First-principles data

Task: estimate the HSE06 result for a cadmium atom occupying a calcium lattice site (11-fold site) in Ca3SiO (Imma) (Cd doping level: 4.17%).
Answer: calculated largest spacing between adjacent energy levels near the Fermi level 0.316 eV and calculated energy of the lowest unoccupied state relative to the highest occupied state 0.316 eV
In the lab, undoped Ca3SiO (Imma) shows a band gap of 0.87 eV (powder, diffuse reflectance).

Task: estimate the HSE06 result for Al4Ga3P2As5 (R3m).
Answer: calculated largest spacing between adjacent energy levels near the Fermi level 1.718 eV and calculated energy of the lowest unoccupied state relative to the highest occupied state 1.718 eV